First-principles data

Within r²SCAN, Ba9La2Ti12O36 [P3m1] (remark: without LO-TO splitting) is found to have a highest zone-center phonon frequency of 801 cm-1.
Within r²SCAN+U, manganese selenite (MnSeO3) [#62] (remark: without scattering by spins) is found to have a lattice thermal conductivity along a at 300 K by the Boltzmann equation in r2SCAN+U of 3.46 W/(m K), a lattice thermal conductivity along b at 300 K by the Boltzmann equation in r2SCAN+U of 3.67 W/(m K), a lattice thermal conductivity along c at 300 K by the Boltzmann equation in r2SCAN+U of 3.57 W/(m K), a lattice thermal conductivity in its best direction at 300 K by the Boltzmann equation in r2SCAN+U of 3.67 W/(m K) and a mean lattice thermal conductivity with one isotope of each element at 300 K by the Boltzmann equation in r2SCAN+U of 3.59 W/(m K).
CoMoN3 [#148] was studied in r²SCAN+rVV10, where its shear modulus equals 127 GPa and its Young's modulus equals 327 GPa.
WMoO6 [#7] was studied in r²SCAN+U, where its volume equals 13 Å³/atom.
Co4Be2Ge3 [#166] was studied in r²SCAN, where its density equals 7.82 g/cm³, its energy above competing phases equals 49 meV/atom, its cohesive energy equals 4.34 eV/atom and its states at Fermi level equals 0.28 per eV per atom.
CoPt3 [#221] was studied in r²SCAN, where its largest atomic moment equals 2.30 μB, its magnetisation equals 0.62 T, its size of the spin polarisation at Fermi level equals 8 % and its lead of parallel spins over the best other order equals 50 meV per magnetic atom. In the lab, it shows an ordered moment of 1.64 μB (for Co, polarized neutron diffraction) and a saturation magnetisation of 0.377 T.
MgGa(CN2)2(OH) [#1] (gap: HSE06, wavelength: 589, thickness: 500) was studied in an independent-particle absorption spectrum (r²SCAN, shifted to HSE06's gap), where its calculated height of the onset of absorption above the band gap equals 0.41 eV, its refractive index at 589 nm equals 1.93 and its birefringence at 589 nm equals 0.648.
the (-111) Zr3TiO8 surface [#1] was studied in r²SCAN, where its surface energy equals 1.2 J/m2.